At the r²SCAN+rVV10 level, GeClF in P21/c shows a highest vibration at Γ, without the longitudinal shift of 452 cm⁻¹, a strongest Raman line between 120 and 400 cm⁻¹ of 284 cm⁻¹, a scattering efficiency of the strongest Raman line between 120 and 400 cm⁻¹ of 456.2 10⁻⁹ per cm and steradian, a scattering efficiency of all the Raman lines between 120 and 400 cm⁻¹, longitudinal ones aside of 815.9 10⁻⁹ per cm and steradian and a share of the strongest Raman line between 120 and 400 cm⁻¹ in the spectrum's area of 32 %.
At the r²SCAN level, Lu3Ni2Ir4B3 in C2 shows a spin polarisation of the current, negative for the minority spin of 0.0 %, a lowest plasma frequency of any direction of 1.79 eV, a highest plasma frequency of any direction of 2.70 eV, a resistivity times mean free path of 28.1 10⁻¹⁶ Ω m², a resistivity times mean free path, along the best axis of 19.1 10⁻¹⁶ Ω m² and a resistivity times mean free path, along the worst axis of 39.3 10⁻¹⁶ Ω m².
According to HSE, Ba2YPaO6 in Fm-3m has a calculated band gap of 5.5 eV.
At the r²SCAN level, YNiIn2 in Cmcm shows a mean absorption of a small sphere in water from 700 to 1350 nm of 5.3 μm² per μm³ and a mean absorption of a small sphere in water from 400 to 700 nm of 15.5 μm² per μm³.
According to anisotropic Eliashberg theory in PBEsol, Ca2TlPb in Fm-3m has a superconducting temperature by anisotropic Eliashberg theory of 0.5 K.
At the GGA-PBEsol level, Ca5SnSb2 in I4/mcm shows a formation energy of -0.9 eV per atom.
According to r²SCAN+U, HgNiF6 in R-3m has a calculated band gap of 2.2 eV.
According to DD-r²SCANH with spin-orbit coupling, BaZn2O3 in Cmc21 has a calculated band gap of 4.6 eV.
According to r²SCAN+rVV10, Cs2KAs in P63/mmc has a volume of 43 Å³ per atom.
According to r²SCAN, Rb2V3O6F5 in Amm2 has a formation energy of -2.8 eV per atom.
According to a learned potential, harmonic, on a structure that the potential relaxed and DFT didn't, Na4Al3BS8 in P-4 has a lowest optical phonon at Γ (negative if imaginary) by a learned potential of 19 cm⁻¹, a highest phonon at Γ without the LO shift by a learned potential of 635 cm⁻¹, a lowest phonon among the waves that double the cell (negative if imaginary) by a learned potential of -12 cm⁻¹ and a top of the phonon spectrum by a learned potential of 662 cm⁻¹.
According to r²SCAN, of the electrons alone, at long wavelengths, Th2Si(P2O7)3 in P21/m has a refractive index of 1.616 and a birefringence of 0.046.
At the r²SCAN+rVV10 level, BaAl2TeI6 in P1 shows a density of 4.29 g/cm³, an energy above competing phases of 28 meV/atom and a cohesive energy of 3.20 eV/atom.
According to GGA-PBEsol, β-MgPd3 has a product of λ and the phonons' mean square energy of 67 meV² and a logarithmic mean energy of the phonons that couple of 13.1 meV.
According to r²SCAN, Hf2TiSb in I-4 (non-spin-polarized) has a formation energy of -0.4 eV per atom.
According to r²SCAN+rVV10, Ba4CdZnAs4 in I222 has a formation energy of -1.1 eV per atom.
At the r²SCAN+D4 level, CuNbOCl4 in C2 shows a density of 3.68 g/cm³ and an energy above competing phases of 26 meV/atom.
At the r²SCAN level, NaV2ReO9 in P4/n shows a density of 3.77 g/cm³, an energy above competing phases of 72 meV/atom and a cohesive energy of 5.52 eV/atom.
According to r²SCAN, of the electrons alone, at long wavelengths, Cs2NbSCl5 in I4mm has a birefringence of 0.058 and a refractive index of 1.816.
At the r²SCAN with independent particles and HSE06's gap, at long wavelengths level, Rb4MgMoN4 in I222 shows a long-wave birefringence by independent particles of 0.179 and a long-wave refractive index by independent particles of 2.08.
When YAuGe (P63mc) is measured, the volume is 20.52 Å³/atom (diffraction). According to r²SCAN, YAuGe in P63mc has a volume of 21 Å³ per atom.
According to r²SCAN, Tl2Hg3SeS3 in Cc has an electronic permittivity by r2SCAN of 8.78.
At the r²SCAN level, W2Si in I4/mcm shows a volume of 14 Å³ per atom.
When B2O3 (P3121) is measured, the size of the birefringence is 0.033 (hexagonal) and the refractive index is 1.648 (hexagonal, at 589 nm). At the HSE06, of the electrons alone, at long wavelengths level, alpha-B2O3 in P3121 shows a birefringence of 0.008 and a refractive index of 1.600.